PBEsol+DMFT predicts that L21 TaCo₂Al has a largest local d moment surviving at long times in the paramagnet of 0.492 Bohr magnetons, a largest instantaneous d-electron local moment of 1.457 Bohr magnetons and a quasiparticle mass enhancement factor m*/m_b of 1.889. PBEsol predicts that Mg1 S2 Zn1 (#156) (superlattice period 2 + 2) has a Debye temperature from elastic constants of 335.6 K. HSE06 predicts that Mo1 N2 Nb1 (#194) (remark: doubtful: it includes the strain energy of another functional's geometry) has an E_form of -0.86 eV atom⁻¹. r²SCAN+D3(BJ) gives a 2D sheet of Bi2 Po3 (bilayer, one layer rotated by 180°, Po directly above Po) an EA of 4.38 eV. r2SCAN gives Au5 Ti1 (#65) an E_form of -0.18 eV atom⁻¹. r2SCAN predicts that In1 O3 Sc1 (#161) has an E_form of -2.84 eV atom⁻¹. PBEsol gives Cs1 Cu2 Rb1 S1 Se1 (#38) (superlattice period 1 + 1) an effective mass of electrons of 0.36 m₀. LDA predicts that Ge2 Ti1 Zr1 (#51) has an E_form of -0.60 eV atom⁻¹. Experiment gives SnO2 (P42/mnm) a volume of 11.91 Å³/atom (diffraction). PBEsol predicts that rutile SnO2 (P42/mnm) has a V/N of 12.2 Å^3/atom. r²SCAN-L predicts that Au3 Mo2 Pd3 (#47) (superlattice period 1 + 1) has an electronic DOS in a window of about ±0.4 eV centered on the Fermi energy of 1.100 states/eV per atom. PET-MAD-S 1.6 (machine-learned potential) gives Rb4ZnCdPbSn (Cm) a Debye temperature from elastic constants of 114.4 K. PBEsol+SOC gives As1 P1 S2 U2 (#129) (superlattice period 2 + 2) (remark: doubtful) a magnetic moment of 0.48 μ_B/atom. r2SCAN predicts that Au2 Cu1 Ni2 Pd1 Sn4 (#156) (superlattice period 1 + 1) has an electronic DOS in a window of about ±0.4 eV centered on the Fermi energy of 0.319 states/eV per atom. PBEsol gives NbMoAs4 (P2/c) (2 + 2 superlattice) an electronic DOS in a window of about ±0.4 eV centered on the Fermi energy of 0.389 states/eV per atom. r²SCAN+D3(BJ)-ATM predicts that Ag8 Bi2 In1 Sb1 (#115) (superlattice period 2 + 2) has a V/N of 20.8 Å^3/atom. MACE-MPA-0 (machine-learned potential) gives Pt3 Ta1 (#187) a compression modulus of 227 GPa.